Simulation summary

Task: estimate the rigid-ion Morse (force field) result for Ba3SnO5 (I4/mcm).
Answer: B0 52 GPa

Task: estimate the PBE+D3(BJ) result for a two-dimensional crystal of PtS2 (platinum disulfide) (#164) (2 ML).
Answer: harmonic mean of the directional hole effective masses 0.500 m0

Q: What does SevenNet-0 (machine-learned potential) give for Al6P3As2Sb (C2) (remark: without LO-TO splitting)?
A: The highest Γ-point phonon frequency is 390 cm⁻¹.

Q: What does SevenNet-l3i5 (machine-learned potential) give for WK2Br2Cl4 (#139)?
A: The highest Gamma-point phonon wavenumber of the calculated cell is 305.0 cm⁻¹.

Task: estimate the DFT-r2SCAN result for In3P2Sb (#20) (remark: doubtful: it includes the strain energy of another functional's geometry).
Answer: formation energy from the elements -0.3 eV per atom

Task: estimate the DFT-PBE result for N substituting for C in rock-salt ZrC (Fm-3m) (1 in 16).
Answer: N(E) within ~0.4 eV of EF 0.164 states/eV per atom

Q: What does DFT-PBEsol give for the (10-10) surface plane of V2C (divanadium carbide) (#164) (5.0-Å-thick slab)?
A: The surface energy σ is 3.6 J/m².

Task: estimate the HSE06@PBE result for the (001) surface plane of rock-salt calcium selenide (14.7-Å-thick slab).
Answer: valence band maximum below the vacuum level 5.4 eV

Q: What does DFT-PBE give for Ta_V in zirconium vanadium nitride Zr3VN4 (#123) (1 in every 4 substituted)?
A: The ΔE_sub is 0.2 eV.

Q: What does DFT-PBE give for BaPbSr2Sn4O12 (I4/mmm)?
A: The average electron effective mass is 0.18 m0.

Q: What does MS2 give for Hf_Nb in niobium tungsten silicide NbWSi4 (#12) (16.7% Hf-doped, -3% (001) epitaxial strain ({101} in tetragonal indexing))?
A: The N(E) within ~0.4 eV of EF is 0.245 states/eV per atom.

Q: What does DFT-PBE give for ordered Sc0.25In0.25Al0.5N (#166)?
A: The B0 is 209 GPa.

Task: estimate the DFT-PBE result for the (010) surface plane of tantalum tungsten oxide TaWO4 (#65) (7.1-Å-thick slab).
Answer: work function φ 5.2 eV

Q: What does DFT-PBE give for the (11-20) surface plane of ordered Cd0.5Hg0.5S0.5Se0.5 (#160) (6.5-Å-thick slab)?
A: The valence band maximum below the vacuum level is 5.6 eV.

Task: estimate the DFT (LDA) result for the (10-10) surface plane of AlN (aluminum nitride) (8.0-Å-thick slab).
Answer: nearest-neighbor distance averaged over all atoms 1.813 Å, film thickness measured between the outermost atomic centers 6.149 Å and shortest interatomic distance 1.761 Å

Task: estimate the HSE06@PBE result for CdSrAs2O7 (#2).
Answer: calculated electronic band gap 4.3 eV

Task: estimate the DFT (LDA) result for a sheet of ZrPtS2Se2 (Pm) (2 layers) (remark: doubtful).
Answer: CBM depth below vacuum 5.7 eV

Task: estimate the MACE-MPA-0 (machine-learned potential) result for neutral Si_Ge in ordered CoGe0.25Si0.75 (#146) (32-atom supercell, elemental reference states).
Answer: formation energy E_f -0.9 eV

Task: estimate the DFT (LDA) result for a sheet of ZnCd3Se4 (I-42m) (3 layers).
Answer: valence band maximum below the vacuum level 5.9 eV

Q: What does DFT-PBEsol give for the (010) surface of Li3Ga2AlO6 (C2/m) (13.0 Å film)?
A: The surface energy σ is 1.7 J/m².

Task: estimate the DFT-PBE result for ordered InAs0.25P0.75 (#215).
Answer: cell volume per atom 27 Å^3/atom

Task: estimate the HSE06@PBE result for the tin platinum sulfide SnPtS4 (#10).
Answer: calculated electronic band gap 1.3 eV

Task: estimate the PET-OMAD-S (machine-learned potential) result for the (100) surface of FeB-type TiSi (Pnma) (6.5 Å film).
Answer: surface energy σ 2.5 J/m²

Task: estimate the PBE+D3(BJ) result for a neutral Se vacancy in WVS3Se (P3m1) (24-atom cell).
Answer: N(E) within ~0.4 eV of EF 0.372 states/eV per atom, spin polarization around the Fermi energy -25.99 %, total spin moment ms of the cell 3.037 Bohr magnetons and maximum atom-resolved spin moment 0.638 Bohr magnetons

Q: What does DFT-PBE give for the (100) surface plane of intermetallic TaW (#65) (9.7-Å-thick slab)?
A: The nearest-neighbor distance averaged over all atoms is 2.719 Å, the film thickness measured between the outermost atomic centers is 7.983 Å and the shortest interatomic distance is 2.656 Å.

Q: What does PET-OMAD-S+D3(BJ) (machine-learned potential) give for PbCsBrCl2 (#31)?
A: The vt (polycrystal) is 1.320 km s⁻¹ and the Debye temperature from elastic constants is 138.5 K.

Task: estimate the PET-MAD-S 1.6 (machine-learned potential) result for the potassium gold antimonide K3Au3Sb2 (#166).
Answer: cell volume per atom 31 Å^3/atom
Measurements on it find a volume of 29.83 Å³/atom (diffraction).

Task: estimate the PBE+D3 result for the (100) surface plane of intermetallic Sr2Bi (#139) (10.1-Å-thick slab).
Answer: work function φ 2.3 eV

Task: estimate the SevenNet-0 (machine-learned potential) result for the (10-10) surface plane of wurtzite magnesium telluride (15.8-Å-thick slab).
Answer: surface energy σ 0.3 J/m²

Q: What does DFT-r2SCAN give for the (11-20) surface plane of Si2CGe (#156) (6.9-Å-thick slab)?
A: The CBM depth below vacuum is 4.5 eV.

Task: estimate the DFT-PBEsol result for N_O in rhombohedral sodium niobate (#161) (x_N = 16.7%).
Answer: total spin moment ms of the cell 1 Bohr magnetons and maximum atom-resolved spin moment 0.562 Bohr magnetons

Q: What does HSE06@PBE give for a two-dimensional crystal of ordered In0.5Ga0.5S0.5Se0.5 (#156) (2 ML) (remark: doubtful)?
A: The CBM depth below vacuum is 4.4 eV.